a-SiO2 with an OH site density of 4.1 sites/nm², reaction O-H* + Ru(C6H6)(chd) → O-Ru(chd)(C6H6·H)* (Ru(C6H6)(chd) = (benzene)(1,3-cyclohexadiene)ruthenium), 1.45 nm² cell, gas at 10 Pa by transition-state theory on HSE06-D3(BJ)//r2SCAN+rVV10 (remark: r2SCAN+rVV10 missed its lab check on sticking probabilities; a lower path may exist; one patch of a glass that a learned potential made; the slab has a lower form; with estimated vibrations) -> log10(k/s⁻¹) from the adsorbed state at 250 °C -6.6
gas-phase reaction InHI2 → InHI + I by PBE0-D3(BJ) -> In-I bond distance to the departing ligand in the reactant complex 2.649 angstrom, total Wiberg-Mayer bond order to the leaving ligand 1.07, relaxed force constant of the dissociating bond 150 N/m, QTAIM charge of the leaving ligand in the reactant -0.43 e, non-ZPE-corrected dissociation energy to fragments in their unrelaxed geometries 306 kJ/mol
gas-phase reaction [Mg(OH)2]2 → 2 Mg(OH)2 by a collision-limit estimate on r2SCAN-D4//PBE0-D3(BJ) (remark: not checked against measurements) -> upper-bound log10 k(p→∞) at 200 °C, with k in s⁻¹ -12.9, upper-bound log10 k(p→∞) at 300 °C, with k in s⁻¹ -7.4, upper-bound log10 k(p→∞) at 400 °C, with k in s⁻¹ -3.5
rhodium monoarsenide [#62], axes b < a < c by r2SCAN -> unit-cell parameter a 5.672 angstrom, unit-cell parameter b 3.614 angstrom, c 6.092 angstrom; vs experiment: a = 5.65, b = 3.6, c = 6.06 Å (on the paper's own axes)
C2H5 on Ru(0001), 1.02 nm² cell by optB88-vdW//rev-vdW-DF2 -> E_form per adsorbate (mean, 7.9 nm⁻², reference states CH4(g), H2(g)) 1.21 eV, E_form per adsorbate (mean, 8.8 nm⁻², reference states CH4(g), H2(g)) 1.45 eV
amorphous In-Ga-Zn oxide (In:Ga:Zn = 5:1:3), In atom (neighbours O at 2.14, 2.15, 2.15, 2.15, 2.18 and 2.46 Å; nearest metal In at 3.23 Å; 3.75 Å from the defect) at interstitial H (charge 0; as H on metal; nearest metals Zn at 1.7 Å, In at 2.7 Å, In at 2.9 Å, Zn at 2.9 Å and In at 3.5 Å) by HSE06 on r2SCAN geometries (remark: a learned potential made the glass; the structure isn't a minimum in HSE06; this form is never the stable one in HSE06) -> s-projected atomic spin population (PAW sphere) -0.001 electrons, p-orbital spin population in the atom's PAW sphere -0.001 electrons, d contribution to the atomic spin moment inside the PAW sphere 0.001 electrons
amorphous Si2N2O with 1.7 NH2, 3.4 OH and 3.4 NH per nm², reaction O-H* + SiH3Cl → O-SiH3* + HCl, 1.18 nm² cell, gas at 10 Pa by transition-state theory on optB88-vdW//r2SCAN+rVV10 (remark: r2SCAN+rVV10 missed its lab check on sticking probabilities; its edge-sharing tetrahedra may be unusually reactive; one patch of a glass that a learned potential made; the slab has a lower form; with estimated vibrations) -> Arrhenius activation energy of the surface reaction starting from the adsorbed state at 250 °C 0.67 eV, log10(k/s⁻¹) from the adsorbed state at 250 °C 5.4, common logarithm of the rate coefficient for the reverse process (per second) at 250 °C 6.2, log10 of the reactive sticking coefficient at 250 °C -6.7
cobalt disilicide [#225], V_{Co} by r2SCAN + transition-state theory with r2SCAN vibrations (remark: this method missed its lab check on diffusion in compounds; the vibrations may not be converged with the k-points; an unusually small prefactor, for which the harmonic approximation is untested) -> log10(D_defect / cm² s⁻¹) at 300 °C -25.6
gas-phase ion-pair formation e⁻ + BCl2(NHMe) → BCl(NHMe)⁺ + Cl⁻ + e⁻ by ωB97M-V//ωB97X-D3(BJ) (remark: not checked against measurements) -> 0 K thermochemical limit for the reaction 8.16 eV
a-Ta2O5 with an OH site density of 4.7 sites/nm², reaction O-H* + Ru(PhEt)(Et-chd) → O-Ru(Et-chd)(PhEt·H)* (Ru(PhEt)(Et-chd) = (1-ethyl-1,4-cyclohexadiene)(ethylbenzene)ruthenium), 1.27 nm² cell, gas at 10 Pa by transition-state theory on ωB97M-V//r2SCAN+rVV10 (remark: r2SCAN+rVV10 missed its lab check on sticking probabilities; a lower path may exist; one patch of a glass that a learned potential made; the slab has a lower form; with estimated vibrations) -> log10(k/s⁻¹) from the adsorbed state at 250 °C 0.3
Al2O3 (amorphous, 7.2 surface OH per nm²), F atom (bonded to Al of the surface) of intact adsorbed SF4, coverage 0.90 per nm² by PBEsol ΔSCF on r2SCAN+rVV10 geometries (remark: its lab check passed, but had no case like this; one small patch, and a learned potential made the glass; the surface is metastable, as it has a lower form; partly dissociated, with a bond stretched by over 18%; at best metastable, as a reacted form is lower) -> F 1s core-electron binding energy (CEBE) from the adsorbate-free substrate's vacuum level on a scale anchored to one measured line 690.60 eV
(111) surface of TiN with a full oxygen overlayer where the next nitrogen layer would lie and hydrogen on every third oxygen atom, Cl atom (bonded to Al; accepting an H bond from O) of intact adsorbed AlMe2Cl, coverage 1.08 per nm² by PBEsol ΔSCF on r2SCAN+rVV10 geometries (remark: not checked against measurements; an idealized termination; the hole is probably overscreened in this small cell) -> core-level Cl 2p3/2 binding-energy shift (relative to Cl bonded to Al in gaseous AlMe2Cl, after adding the adsorbate-free surface's work function) -2.73 eV
unsupported (011) nanosheet comprising 8 cationic layers of m-ZrO2 (P21/c), with 1 H2O taken up on each face per 38 Å² cell by r2SCAN on r2SCAN+rVV10 geometries (remark: the same calculation in r2SCAN+rVV10 missed its lab check) -> E_surf (mean of both faces, relative to the crystal and free H2O at 0 K) 0.7 J/m^2, adsorption energy per H2O relative to the bare film (negative if favorable) -2.121 eV
amorphous Si3N4 with 4.3 NH2 and 4.3 NH per nm², reaction N-H* + HfCp(OMe)3 → N-Hf(OMe)3* + CpH (HfCp(OMe)3 = (cyclopentadienyl)trimethoxohafnium), 1.16 nm² cell, gas at 10 Pa by transition-state theory on rev-vdW-DF2//r2SCAN+rVV10 (remark: this method missed its lab check on sticking probabilities; its edge-sharing tetrahedra may be unusually reactive; one patch of a glass that a learned potential made; the slab has a lower form; with estimated vibrations) -> log10 of the site-normalised net rate (s⁻¹) at 150 °C, parallel reactions not considered -6.9, log10 of the site-normalised net rate (s⁻¹) at 250 °C, parallel reactions not considered -6.6, log10 of the site-normalised net rate (s⁻¹) at 350 °C, parallel reactions not considered -6.4, log10 of the site-normalised net rate (s⁻¹) at 450 °C, parallel reactions not considered -6.3
N at the coincidence interface of Cu(111) with N-terminated WC-type TaN(0001), one solute atom per 0.66 nm², matched at 4:3 surface cells, rotated by 30°, TaN strained by -0.6% and -0.6% by RPBE (remark: the same calculation in r2SCAN missed its lab check; an idealized interface, with no sites tried inside the TaN; the fracture surfaces are metastable) -> Rice-Wang change in work of separation per solute atom, solute on the TaN fracture surface (negative if embrittling) -1.21 eV
gas-phase reaction WF6 + SiH3OSiOSiH3 → W(SiF(OSiH3)2)F5, second reactant: a molecular model of a twofold Si, which is a silylene; surface modeled: silica by ωB97X-D3(BJ) -> reacting W-F bond length in reactant 1 1.84 angstrom, Mayer bond order of the reacting W-F bond in the first reactant 1.09, W Hirshfeld charge (first reactant) 0.99 e